| Crystal | Symmetry | System | measured | Functional | Remark | Result |
|---|---|---|---|---|---|---|
| InGaO3 | Cm, no. 8 | +2% uniaxial strain along [010] | - | DFT-PBE | doubtful | hole conductivity effective mass (directional harmonic mean) 0.760 mₑ |
| HfIr3Rh3As4 | Amm2 | +2% biaxial strain in the (100) plane | - | MACE-MPA-0 (machine-learned potential) | - | elastic strain energy 5.786 meV per atom; average in-plane stress (tensile positive) 2.702 GPa |
| ZrGeO4 | I41/a, no. 88 | - | - | DFT-PBE | doubtful | hole conductivity effective mass (directional harmonic mean) 1.558 mₑ |
| Li4LaNbN4 | P2/m | - | - | PET-OMat-S (machine-learned potential) | - | Hill-averaged shear modulus G_H 77.14 GPa; VRH Young's modulus 182.4 GPa |
| TiCoCu2 | Pmmm, no. 47 | - | - | DFT-PBE | - | electronic DOS in a window of about ±0.2 eV centered on the Fermi energy 0.617 states/eV per atom; average electron speed at the Fermi level 3.176 10⁵ m/s; spin polarization ratio near the Fermi energy -19.21 %; maximum site-projected spin moment 0.618 μB |
| L12 LaTl3 | Pm-3m | - | - | DFT-r2SCAN | - | elastic stiffness c44 25.72 GPa; ν_VRH 0.312; polycrystalline longitudinal elastic wave velocity v_l 2.715 km s⁻¹; polycrystalline shear wave velocity 1.419 km s⁻¹; Debye temperature from elastic constants 154.5 K |
| α-SnSe | Pnma | - | density 6.17 g/cm³ (273 K), a = 11.53 Å (low-temperature orthorhombic, Pnma setting, powder XRD, on the paper's own axes) | r2SCAN+rVV10 | - | theoretical density 6.015 g/cm^3; mean NN distance 2.752 Å; lattice parameter a 11.59 Å; cell length b 4.127 Å; lattice parameter c 4.566 Å; shortest interatomic distance involving Sn 2.752 Å |
| W6CdPbSe6 | P-6, no. 174 | - | - | DFT (LDA) | doubtful: it includes the strain energy of another functional's geometry | enthalpy of formation -0.13 eV atom⁻¹ |